DFT results

Nb$_{2}$TaK$_{3}$O$_{9}$ in Cm | r²SCAN | computed band gap 2.45 eV
Al$_{3}$Cu in P4/mmm | PBEsol | computed band gap 0.00 eV
TiZrBa$_{2}$O$_{6}$ in P4mm | HSEsol | computed band gap 3.90 eV [measured: TiZrBa2O6 (alloy, Pm-3m): band gap = 3.3 eV (diffuse reflectance)]
MoWSTe$_{3}$ in P3m1, uniaxial strain ∥ [11$\bar{2}$0]: +2%, transverse dimensions constant | HSEsol | computed band gap 0.73 eV
NiSi3P4 in I-42m | revPBE | computed band gap 0.32 eV
SnCaCs$_{2}$Br$_{6}$ in P4/mmm | rev-vdW-DF2 | computed band gap 1.26 eV
Li2CuN in P3m1, +4.5% uniaxial strain along [11-20] | r²SCAN | computed band gap 0.00 eV
MoFeIr2B2 in Pmn21 | PBEsol | computed band gap 0.00 eV
rutile-type CaBr$_{2}$, uniaxial strain ε = -2% along [110] | HSE06@PBE | computed band gap 5.87 eV
SnSiSe4 in F-43m | PBE | computed band gap 0.00 eV
CsKBrI in P4mm | PBEsol | computed band gap 3.92 eV
LiBSe2 in Cm | PBE0 (remark: doubtful: the step to a band edge, which was taken from another method's bands, may not hold here) | computed band gap 0.88 eV
B1 LaP, (001)-plane biaxial strain: +1.5% | PBEsol+SOC | computed band gap 0.00 eV
Pb$_{3}$Si$_{3}$C$_{4}$Ge$_{2}$ in P3m1, uniaxial strain ε = -3% along [1$\bar{1}$00] | rev-vdW-DF2 | computed band gap 0.00 eV
NiPdPtFe in Pmmm, -4.5% (010) biaxial strain, out-of-plane dimension fixed | PBE | computed band gap 0.00 eV
Sn2VSe6, sheet | PBEsol | computed band gap 0.00 eV